First-principles data

At the PET-OMAD-S+D3(BJ) (machine-learned potential) level, α-quartz SiO2 shows a volume of 12.3 Å³ per atom. As measured, it has a volume of 12.58 Å³/atom (298 K, diffraction).

According to PET-OMAD-S (machine-learned potential), KBiHf2O6 (space group Amm2, orthorhombic) ((001) plane strained biaxially by +2.4%) has a volume of 14.3 Å³ per atom.

According to EAM (force field), MoFeAl6 (space group C2/m, monoclinic) ((100) plane strained biaxially by +2.4%) (remark: doubtful: it relaxed to a cell whose proportions differ from the given one's by over 8%) has a volume of 16.5 Å³ per atom.

According to PET-OMat-S (machine-learned potential), ZrTiV2Si4 (space group Pmm2) has a volume of 15.0 Å³ per atom.